Simulation summary

formula  space group  system  functional  volume per atom [Å³ per atom]  measured
cubic La₄RhTe₃  Pm-3m  -  r²SCAN+rVV10  32.1  -
Ti3ZnGa6Al2  P4/mmm  -  r2SCAN meta-GGA  15.1  -
Sr5Bi2Te2  R3  -  r²SCAN+rVV10  37.3  -
Zr3Ti2Si3  Fmm2  -  r2SCAN meta-GGA  17.8  -
trigonal Al₄V₂O₉  P-3c1  -  HSE06 hybrid DFT  9.0  -
tetragonal Tl₂Ga₂SiSe₆  I4/mcm  -  r²SCAN+rVV10  27.2  -
monoclinic GdSc₂₂CrTe₁₂Se₂₄  Pm  -  r²SCAN+rVV10  26.6  -
orthorhombic Na₂Ca₃Al₈Te₁₆  P222  -  r2SCAN meta-GGA  31.4  -
KSrMg2SnSi  P4/nmm  -  r²SCAN+rVV10  28.7  -
Hg3GaAsTeF4  P3m1  -  r²SCAN+rVV10  21.1  -
Sr9Sn3O2  P-3m1  -  r2SCAN meta-GGA  30.6  -
tetragonal LaUS₂  P4/nmm  -  r2SCAN meta-GGA  23.9  -
tetragonal Sc₃CuZn₂N  P4/nmm  -  r2SCAN meta-GGA  15.4  -
hexagonal Nb₃Al₂C₂  P-6m2  -  r2SCAN meta-GGA  14.7  -
hexagonal LuIr₃Sn₂  P6mm  -  r2SCAN meta-GGA  19.9  -
BeGa2SiN4  I-4  -  r2SCAN meta-GGA  9.7  -
monoclinic Ca₂PbZrO₆  P2₁/c  -  r2SCAN meta-GGA  13.2  -
triclinic Y₅Ge₄Se₁₄  P-1  -  r²SCAN+rVV10  27.3  -
triclinic PbSc₇In₇SnF₄₈  P1  -  r²SCAN0  15.8  -
cubic CsAgTe  P2₁3  -  r2SCAN meta-GGA  38.0  -
tetragonal Co₂TiSi  P4/mmm  -  r2SCAN meta-GGA  11.9  -
tetragonal Cu₃PSe₂S₂  P-42₁m  -  r2SCAN meta-GGA  18.8  -
hafnium tin carbide MAX phase  -  -  r2SCAN meta-GGA  17.3  -
orthorhombic Mg₆ZnAlSbTe₇  Pmn2₁  -  r²SCAN+rVV10  32.1  -
orthorhombic Mg₂Rh₂Hg  Cmcm  -  DFT-LDA  15.3  -
Ba5Sn2O9  I4/mmm  -  r2SCAN meta-GGA  17.1  -
triclinic Cu₁₆In₈Al₈GeS₃₁  P1  -  r²SCANh  19.9  -
tetragonal Ti₂CuAg  P4/nmm  -  r2SCAN meta-GGA  15.7  -
rhombohedral Li₃Sb(OH)₆Cl₂  R-3m  -  r²SCAN+rVV10  10.4  -
tetragonal Mg₂ZnBeTe₄  I-4  -  r²SCAN+rVV10  29.0  -
cubic samarium mononitride  Fm-3m  spin polarization neglected  r2SCAN meta-GGA  16.1  SmN (Fm-3m): volume 15.89 Å³/atom (diffraction)
LaCoAl  C2/m  -  DFT (PBEsol)  19.4  -